DFT results

PBE+D3(BJ) gives VSn2S3Se3 (P3m1) a unit-cell edge length a of 3.615 Å, a lattice parameter c of 17.45 Å, a D_calc of 5.225 g cm⁻³ and a nearest-neighbor distance averaged over all atoms of 2.571 Å.
PBE+D3(BJ) predicts that AuBSe2 (P3m1) (ε_biax = -4.5% in the (0001) plane) has a unit-cell edge length a of 2.923 Å, a lattice parameter c of 9.484 Å, a D_calc of 8.652 g cm⁻³, a nearest-neighbor distance averaged over all atoms of 2.210 Å, a shortest B–X distance (X in the first shell) of 1.972 Å and a maximum first-shell bond length around boron of 1.975 Å.
DFT (PBE) gives RuV3O8 (Cmmm) (-0.5% uniaxial strain along [001]) (remark: doubtful) a unit-cell edge length a of 6.536 Å, a lattice parameter b of 6.585 Å, a lattice parameter c of 5.615 Å, a D_calc of 5.248 g cm⁻³, a nearest-neighbor distance averaged over all atoms of 1.921 Å and a shortest O–X distance (X in the first shell) of 1.911 Å.
DFT (PBEsol) gives an isolated sheet of Sc2SeTe2 a unit-cell edge length a of 3.941 Å, a nearest-neighbor distance averaged over all atoms of 2.810 Å and a height difference Δz between the highest and lowest atoms of 6.631 Å.
PBE+D3(BJ) predicts that WReSnSe6 (Cm) (+2% biaxial strain in the (001) plane) has a unit-cell edge length a of 12.24 Å, a lattice parameter b of 3.241 Å, a lattice parameter c of 10.44 Å, a D_calc of 8.055 g cm⁻³, a nearest-neighbor distance averaged over all atoms of 2.586 Å and a shortest W–X distance (X in the first shell) of 2.546 Å.
DFT (PBEsol) gives NiIr (Pm-3m) (1.5 GPa) a unit-cell edge length a of 2.897 Å, a D_calc of 17.14 g cm⁻³ and a nearest-neighbor distance averaged over all atoms of 2.508 Å.
DFT (PBEsol) predicts that 2H-CuAlO2 (P63/mmc) (-2% biaxial strain in the (0001) plane) has a unit-cell edge length a of 2.792 Å, a lattice parameter c of 11.36 Å, a D_calc of 5.303 g cm⁻³, a nearest-neighbor distance averaged over all atoms of 1.865 Å, a shortest Cu–X distance (X in the first shell) of 1.858 Å and a maximum first-shell bond length around copper of 1.858 Å. As measured, unstrained CuAlO2 (P63/mmc) has a = 2.863, c = 11.314 Å. As measured, unstrained CuAlO2 (rhombohedral, R-3m) has a density of 5.104 g/cm³ (X-ray).
DFT (PBEsol) gives Pb2HfSnO6 (I4mm) (2 GPa) a unit-cell edge length a of 5.775 Å, a lattice parameter c of 8.231 Å, a D_calc of 9.771 g cm⁻³, a nearest-neighbor distance averaged over all atoms of 2.130 Å, a shortest O–X distance (X in the first shell) of 1.995 Å and a maximum first-shell bond length around oxygen of 2.135 Å.
DFT (PBEsol) gives SrCaRu2O6 (I-42m) (+3% biaxial strain in the (001) plane) a unit-cell edge length a of 5.588 Å, a lattice parameter c of 7.548 Å, a D_calc of 6.001 g cm⁻³, a nearest-neighbor distance averaged over all atoms of 2.051 Å, a shortest Ru–X distance (X in the first shell) of 1.887 Å and a maximum first-shell bond length around ruthenium of 2.031 Å.
rev-vdW-DF2 gives CrSBr (Pmmn) (+0.8% uniaxial strain along [001]) a unit-cell edge length a of 3.519 Å, a lattice parameter b of 4.705 Å, a lattice parameter c of 8.042 Å, a D_calc of 4.090 g cm⁻³, a nearest-neighbor distance averaged over all atoms of 2.423 Å and a shortest S–X distance (X in the first shell) of 2.380 Å. Measurements on CrSBr (Pmmn) find a = 3.503, b = 4.763, c = 7.963 Å (single crystal, 294 K, single-crystal X-ray diffraction, on the paper's own axes). Measurements on unstrained CrSBr (Pmmn) find a density of 4.148 g/cm³ (single crystal, 100 K, X-ray density, single-crystal X-ray diffraction).
DFT (PBE) gives ordered Cd0.25Mg0.25Zn0.5Te (Pmm2) (+4.5% [010] uniaxial strain) a unit-cell edge length a of 4.492 Å, a lattice parameter b of 9.379 Å, a lattice parameter c of 6.250 Å, a D_calc of 4.905 g cm⁻³, a nearest-neighbor distance averaged over all atoms of 2.741 Å and a shortest Cd–X distance (X in the first shell) of 2.847 Å.
DFT (PBE) predicts that ordered Mg0.25Zn0.75O (Pmm2) (ε_biax = -0.75% in the (001) plane) has a unit-cell edge length a of 3.252 Å, a lattice parameter b of 6.488 Å, a lattice parameter c of 4.656 Å, a D_calc of 4.807 g cm⁻³, a nearest-neighbor distance averaged over all atoms of 1.991 Å and a shortest O–X distance (X in the first shell) of 1.976 Å.
DFT (PBE) gives YLuAl2O6 (I-42m) a unit-cell edge length a of 5.224 Å, a lattice parameter c of 7.425 Å, a D_calc of 6.782 g cm⁻³, a nearest-neighbor distance averaged over all atoms of 1.967 Å, a shortest Al–X distance (X in the first shell) of 1.856 Å and a maximum first-shell bond length around aluminum of 1.907 Å.
PBE+D3(BJ) gives ordered In0.375Ga0.5Al0.125Se (P3m1) (+1% [1-100] uniaxial strain) a unit-cell edge length a of 3.885 Å, a lattice parameter c of 32.42 Å, a D_calc of 5.055 g cm⁻³, a nearest-neighbor distance averaged over all atoms of 2.540 Å, a shortest Al–X distance (X in the first shell) of 2.485 Å and a maximum first-shell bond length around aluminum of 2.493 Å.
r2SCAN+rVV10 predicts that ordered W0.5Mo0.5Se1.75Te0.25 (Cm) has a unit-cell edge length a of 27.23 Å, a lattice parameter b of 3.333 Å, a lattice parameter c of 5.766 Å, a D_calc of 8.048 g cm⁻³, a nearest-neighbor distance averaged over all atoms of 2.542 Å and a β angle of the conventional unit cell of 102.2 °.
DFT (PBEsol) predicts that Nb5Si3 (I4/mcm) has a unit-cell edge length a of 6.545 Å, a lattice parameter c of 11.80 Å, a D_calc of 7.209 g cm⁻³, a nearest-neighbor distance averaged over all atoms of 2.553 Å, a shortest Nb–X distance (X in the first shell) of 2.569 Å and a maximum first-shell bond length around niobium of 3.220 Å. As measured, it has a = 10.04, c = 5.081 Å (β, W5Si3 type) and a density of 7.16 g/cm³.